Calculated properties

Q: What does HSE06 give for Cu7Co (space group Fm-3m) (remark: not the ground state; without LO-TO splitting)?
A: The ω_max(Γ) is 247 cm-1.

Q: What does SevenNet-0+D3(BJ) (machine-learned potential) give for Bi2 Sb2 Se1 Te5 (space group C2/m)?
A: The V/N is 31.7 Å³ per atom.

Task: estimate the r2SCAN result for AlInAsBi (space group Pmm2) (on the lattice of AlInSbBi).
Answer: avg. NN distance rNN 2.724 angstrom and average distance from the As site to its 4 nearest neighbors 2.714 angstrom

Q: What does LDA give for F6 Li2 Mo1 Na1 (space group R3̄) (uniaxially strained by +3% along [0001], zero transverse strain)?
A: The largest atomic spin magnetic moment is 2.506 μ_B.

Task: estimate the PET-OMat-S (machine-learned potential) result for ordered BaGa₀.₅Al₀.₅ (space group R3m).
Answer: ΔHf -0.29 eV per atom

Task: estimate the r2SCAN result for Cs2 S4 Sn1 Th1 (space group P2/m).
Answer: theoretical bandgap energy 1.54 eV

Task: estimate the LDA result for Au2 In1 Zn3 (space group P4̄m2) (remark: doubtful).
Answer: D(E) averaged from about 0.2 eV below to about 0.2 eV above EF 0.305 states/eV per atom

Task: estimate the MS-PBEl result for Al1 Ga2 N3 (space group P3m1) (pressure: 5 GPa).
Answer: V/N 10.9 Å³ per atom

Q: What does HSE06 give for Ba1 Pt1 Si1 Zn2 (space group I4mm) (cell parameters taken from BaPtZn₂Ge)?
A: The D(E) averaged from about 0.2 eV below to about 0.2 eV above EF is 0.329 states/eV per atom.

Task: estimate the HSE06 result for α-sodium ferrite (space group R3̄m) (remark: not the ground state).
Answer: V/N 10.6 Å³ per atom
In experiments on NaFeO2 (Pna21), the volume is 13.60 Å³/atom (diffraction).

Q: What does HSE06 give for Ba1 Se2 Te1 (space group P4mm) ((001) in-plane biaxial strain of -1%)?
A: The theoretical bandgap energy is 0.00 eV.

Q: What does HSE06 give for Lu1 Se4 V1 (space group I4₁/a)?
A: The V/N is 24.3 Å³ per atom.

Task: estimate the LDA result for Cr2 In1 (space group I4/mmm) (remark: without LO-TO splitting).
Answer: ω_max(Γ) 364 cm-1

Task: estimate the PBEsol result for In1 N4 Sc1 Zr2 (space group Cmmm) (remark: without LO-TO splitting).
Answer: ω_max(Γ) 558 cm-1

Q: What does PBEsol give for Al2 Hf1 Pd1 (space group P4/mmm)?
A: The c13 is 100.4 GPa, the c33 is 191.7 GPa, the c44 is 92.92 GPa, the orientationally averaged unscreened plasma frequency is 5.278 eV, the intraband plasma energy for polarisation parallel to the basal plane is 5.371 eV and the c-axis Drude plasma frequency is 5.086 eV.

Task: estimate the vdW-DF3-opt2 result for beta-Si3N4 (space group P63/m) (+1.12% shear strain between [0001] and [11-20]).
Answer: theoretical lowest direct bandgap 4.487 eV
In the lab, unstrained Si3N4 (γ, spinel, Fd-3m) shows a band gap of 5.05 eV.